HISS gives the (010) surface plane of orthorhombic YAsS [Pnma] (3.8 Å thin film) an electron affinity of 4.54 eV.

PET-MAD-S 1.6 (machine-learned potential) gives C_P (site 1 of 2) in trigonal Ga6P5As [P31m] (site fraction 1/15) a substitutional energy of 2.51 eV.

DFT-r2SCAN predicts that monoclinic ordered In0.375Ga0.625Se0.5S0.5 [Pm] has an electron band mass of 0.21 mₑ.

DFT-HSE06 predicts that ZrAgZn2 [Fm-3m] has a mean density of states in a window of roughly ±0.2 eV centred on E_F of 0.359 states/eV per atom and an average electron speed at the Fermi level of 6.532 10⁵ m/s.

mBEEF gives tetragonal Co-Cu compound Co4Cu5 [I4/mmm] a net magnetic moment μ of 0.82 Bohr magnetons per atom.

DFT-r2SCAN gives the (100) surface of Sc4Ru3Fe [I4/mmm] (6.7 Å film) (remark: doubtful) a net magnetic moment μ of 0.51 Bohr magnetons per atom.

DFT-PBEsol predicts that tetragonal Ca2AlO4 (calcium aluminum oxide) [I4/mmm] has a mean density of states in a window of roughly ±0.4 eV centred on E_F of 0.733 states/eV per atom.

DFT-r2SCAN predicts that Hg_In in tetragonal Ti-Ir-In compound Ti3Ir4In [P4/mmm] (site fraction 1/4) has a substitutional energy of 1.06 eV.

DFT-r2SCAN predicts that a neutral Se vacancy (site 1 of 4) in Cd2SSe [R3m] (48-atom cell) has a calculated largest E_g near the Fermi energy of 1.177 eV and a calculated ε(lowest unoccupied) − ε(highest occupied) of 1.177 eV.

DFT-r2SCAN gives Si_As (site 2 of 6) in monoclinic GaIn6PAs6 [Cm] (site fraction 1/18) a unit cell dimension a of 7.365 Å, a unit-cell edge length b of 4.254 Å, a cell length c of 24.46 Å, an avg. dopant–NN distance (4 neighbors) of 2.560 Å and a change in cell volume per atom of -0.188 %.

r2SCAN+D3(BJ)-ATM gives Sb substituting for Te in RbScTe2 [R-3m] (1 in 14) a calculated largest E_g near the Fermi energy of 0.940 eV and a calculated ε(lowest unoccupied) − ε(highest occupied) of 0.000 eV.

r2SCAN+rVV10 predicts that a two-dimensional structure of triclinic AgBSe2 [P-1] (1L) has a reciprocal of the direction-averaged inverse hole effective mass of 1.825 mₑ.

DFT-PBEsol predicts that substitutional vanadium on the Ti site (site 2 of 3) in monoclinic Ti-In compound Ti5In6 [C2/m] (site fraction 1/15) has a substitutional energy of 0.83 eV.

DFT-HSE06 gives the (100) surface of Sc2MoGa5 [I4mm] (12.3 Å film) (remark: doubtful: it includes the strain energy of another functional's geometry) a surface energy of 1.35 J m-2.

DFT-PBEsol gives triclinic SnAg2BaSeS2Te [P1] a unit cell dimension a of 6.426 Å, a unit-cell edge length b of 6.453 Å, a cell length c of 6.719 Å, a density of 5.686 g/cm^3, an average nearest-neighbor distance of 2.583 Å and a mean nearest-neighbour (NN) distance of selenium for a coordination number of 2 of 2.534 Å.

DFT-r2SCAN gives the (11-20) surface plane of hexagonal AlTi4SiN2 [P-6m2] (5.9 Å thin film) a surface energy of 2.26 J m-2.

DFT-HSE06 predicts that V substituting for Cd (site 3 of 4) in MgCd2STe2 [Cm] (1 in 12) has a calculated largest E_g near the Fermi energy of 1.235 eV, a calculated ε(lowest unoccupied) − ε(highest occupied) of 1.235 eV, a total spin moment per cell of 3 Bohr magnetons and a maximum local spin moment of 2.704 Bohr magnetons.

DFT-r2SCAN gives a sheet of NiV2F12 [P-1] (1 layer) (remark: doubtful) an electron band mass of 7.17 mₑ.

DFT-PBEsol gives the (11-20) surface of PbSe [P63/mmc] (6.3 Å film) a work function φ of 4.43 eV.

N12 gives the (10-11) surface of NbCu2 [P6/mmm] (10.5 Å film) a mean density of states in a window of roughly ±0.2 eV centred on E_F of 0.477 states/eV per atom.

MACE-MPA-0 (machine-learned potential) predicts that tetragonal CeTiGe (cerium titanium germanide) [P4/nmm] has a mean atomic volume of 21.8 A^3/atom.

DFT-HSE06 predicts that orthorhombic Ta2O5 (tantalum oxide) [Cmmm] has a calculated largest E_g near the Fermi energy of 3.681 eV and a calculated ε(lowest unoccupied) − ε(highest occupied) of 3.681 eV. In the lab, Ta2O5 (Amm2) shows a band gap of 4.0 eV (powder, diffuse reflectance).

DFT-HSE06 predicts that neutral Cu_i in monoclinic Ga6N5Sb [Pm] (24-atom supercell) has a mean density of states in a window of roughly ±0.4 eV centred on E_F of 0.050 states/eV per atom.

DFT-PBEsol gives triclinic Y-Zn-Al compound Y8ZnAl2 [P-1] a mean density of states in a window of roughly ±0.4 eV centred on E_F of 1.059 states/eV per atom.